{"formula": "cubic perovskite RbGeI3", "case": "at 0.5 GPa", "xc": "r2SCAN meta-GGA", "volume per atom [Å^3/atom]": 40.8, "experiment": "RbGeI3 (Pm-3m) at ambient pressure: volume = 43.07 Å³/atom (diffraction)"}
{"formula": "CoBaNaF6", "sg": "Cc", "xc": "PBE+U", "a-axis lattice constant [Å]": 5.686, "b [Å]": 9.743, "lattice parameter c [Å]": 10.82, "lattice angle β of the conventional cell [°]": 90.20}
{"formula": "ordered Sn0.5Ge0.5O", "sg": "P4/nmm", "case": "-1.5% biaxial strain in the (001) plane", "xc": "HSE06@PBE", "calculated smallest direct gap [eV]": 2.735}
{"formula": "hexagonal AlYO3", "xc": "DFT (PBEsol)", "ΔH_f [eV per atom]": -3.32, "experiment": "AlYO3 (perovskite, Pnma): formation enthalpy = -1813.4 kJ/mol (298 K)"}
{"formula": "Fe2MnO4", "sg": "Fd-3m", "xc": "RPBE", "net magnetic moment μ [μB/atom]": 1.00, "experiment": "saturation moment per atom = 0.714 μB (spinel, 0 K)"}
{"formula": "Li3Mn", "sg": "P4/mmm", "xc": "PET-OMat-S (machine-learned potential)", "ΔH_f [eV per atom]": 0.27}
{"formula": "Mn6AlGaC2", "sg": "P4/mmm", "case": "on the lattice of Mn6InGaC2", "xc": "WC", "average DOS within approximately ±0.2 eV of the Fermi level [states/eV per atom]": 0.807, "degree of spin polarisation around E_F [%]": -31.13, "largest on-site spin moment [μ_B]": 2.653}
{"formula": "NiFeS4", "sg": "P2/m", "case": "-1% uniaxial strain along [100]", "xc": "DFT-LDA", "volume per atom [Å^3/atom]": 13.4}
{"formula": "calcium-ferrite-type Cr2NaO4", "xc": "PBE+U", "ΔH_f [eV per atom]": -2.19}
{"formula": "Ti2CSi", "sg": "Pmc21", "xc": "PET-OMAD-S (machine-learned potential)", "volume per atom [Å^3/atom]": 11.6}
{"formula": "ScAlN2", "sg": "C2/m", "xc": "PW91", "remark": "doubtful: it includes the strain energy of another functional's geometry", "ΔH_f [eV per atom]": -1.53}
{"formula": "Se3Cl2", "sg": "P21/c", "case": "-1.2% uniaxial strain along [100]", "xc": "PBE+D3(BJ)", "volume per atom [Å^3/atom]": 25.5}